Compound	Space group	Case	Theory	Computed band gap E_g [eV]	experiment
orthorhombic Cd2HgS3	Imm2	-2.25% isotropic strain within the (001) plane	r2SCAN meta-GGA	0.87	-
orthorhombic In2Al2AsSb3	Imm2	at a pressure of 2 GPa	rSCAN	0.00	-
trigonal HfSTe	P3m1	-	HSE06 hybrid DFT	0.00	-
MgMnOSe	Pm	on the lattice of MgMnOS	DFT (PBEsol)	0.00	-
trigonal WMoTe4	P3m1	-	HSE06@PBE	1.14	-
monoclinic BiNbTe5	Pm	-	r2SCAN meta-GGA	0.69	-
rhombohedral TaWCSi	R3m	-1% isotropic strain within the (0001) plane	DFT-LDA	0.00	-
MgZnO2	P3m1	+3% biaxial strain in the (11-20) plane	DFT (PBE)	1.61	MgZnO2 (alloy, P63mc): band gap 4.5 eV (film)